- ZnCd2MgTe4 (space group No. 6), at 6 GPa: GLLB-SC calculated band-gap energy 2.18 eV
- WReMoNbS8 (space group No. 25), -1% biaxial strain in the (010) plane: r2SCAN+rVV10 calculated band-gap energy 0.00 eV
- In5Cl9 (space group No. 167), -1.2% biaxial strain in the (0001) plane: hybrid DFT (HSE06) (remark: doubtful: the k-points may have missed a band edge, or a crossing of bands) calculated band-gap energy 3.69 eV
- VTaO5 (space group No. 129): hybrid DFT (HSE06) calculated band-gap energy 3.20 eV
- rock-salt LaP (space group No. 225), +1.2% biaxial strain in the (001) plane: PW91+SOC calculated band-gap energy 0.00 eV
- SnMgO2 (space group No. 74), -3.6% uniaxial strain along [010]: r2SCAN+D3(BJ) calculated band-gap energy 1.70 eV
- Sn2NbHfSe8 (space group No. 8), on the lattice of HfNbSn2S8: PBE+D3(BJ) calculated band-gap energy 0.00 eV
- InAlN2 (space group No. 166), +1.5% uniaxial strain along [0001]: GW (G0W0@PBEsol) calculated band-gap energy 2.99 eV; vs observed: Al0.5In0.5N (alloy, wurtzite, P63mc): optical gap 2.56 eV (film, sputtered on sapphire, degenerate n-type 10^20-10^21 cm-3, Burstein-Moss shifted)
- CaGa2Se4 (space group I-4): PW91 calculated band-gap energy 2.26 eV
- Zn5CuO6 (space group No. 156): DFT (PBE) calculated band-gap energy 0.00 eV
- MoSeTe (space group R3m), +1.2% biaxial strain in the (0001) plane: DFT (LDA) calculated band-gap energy 0.49 eV
- AuSbPCl (space group No. 156): PBE+D3(BJ) calculated band-gap energy 0.00 eV
- rock-salt RbCl (space group Fm-3m): GW (G0W0@LDA) calculated band-gap energy 7.71 eV; vs observed: band gap 8.5 eV
- Al2Li3 (space group No. 166), +2.4% biaxial strain in the (11-20) plane: DFT (PBE) calculated band-gap energy 0.00 eV
- In2Ga2P2SbAs (space group Pm), Pm order with 46% unlike pairs: PBE0 calculated band-gap energy 1.22 eV
- AlY5N6 (space group No. 187): hybrid DFT (HSE06) calculated band-gap energy 1.94 eV
- face-centered cubic Ti: DFT (PBEsol) calculated band-gap energy 0.00 eV; vs observed: Ti (P63/mmc): band gap 0 eV (a metal, no gap)
- TiZrPbSrO6 (space group No. 99), +3% uniaxial strain along [001], other dimensions held: hybrid DFT (HSE06) calculated band-gap energy 3.25 eV
- BaTi2SnS6 (space group P4/mmm), on the lattice of PbTi2SnS6: DFT (r2SCAN) calculated band-gap energy 0.00 eV
- PtHfS4 (space group No. 10), +0.8% biaxial strain in the (100) plane: HSE06@PBE calculated band-gap energy 1.27 eV
- zinc-blende GaP (space group No. 216): DFT (PBEsol) calculated band-gap energy 1.46 eV; vs observed: band gap 2.35 eV (an indirect gap, at 1.3 K)
- FeNi3B4 (space group Cm), +2.25% shear strain between [010] and [001]: DFT (PBE) calculated band-gap energy 0.00 eV
- As2SiO5 (space group No. 36), on the lattice of Sb2SiO5: PBE0@PBE calculated band-gap energy 5.47 eV
- MoSSe (space group P63mc): GFN1-xTB (tight binding) (remark: doubtful: it relaxed to a cell whose proportions differ from the given one's by over 8%) calculated band-gap energy 1.08 eV; vs observed: MoSSe (P3m1): optical gap 1.68 eV (film, 1 layer, photoluminescence)
- IrSi (space group No. 221): LDA (VWN) calculated band-gap energy 0.00 eV
- beta-GaS (space group P63/mmc), +1.5% uniaxial strain along [1-100]: PBEsol+D3(BJ) calculated band-gap energy 1.35 eV; vs observed: unstrained GaS (P63/mmc): band gap 2.4 eV (approximate)
- HfTiCN (space group No. 8), +1.5% uniaxial strain along [010], other dimensions held: DFT (r2SCAN) calculated band-gap energy 0.00 eV
- Al4SbAs3 (space group No. 215), +0.75% biaxial strain in the (001) plane: DFT (PBE) calculated band-gap energy 0.67 eV
- Ti3HfO8 (space group No. 65): LAK calculated band-gap energy 2.40 eV
- CdCuAl4O8 (space group F-43m), +2% biaxial strain in the (001) plane, other dimensions held: DFT (PBE) calculated band-gap energy 0.00 eV
- SnHfSiGeO8 (space group No. 119): HSE06@PBE calculated band-gap energy 4.77 eV
- SnHfO4 (space group No. 115): SCAN calculated band-gap energy 2.58 eV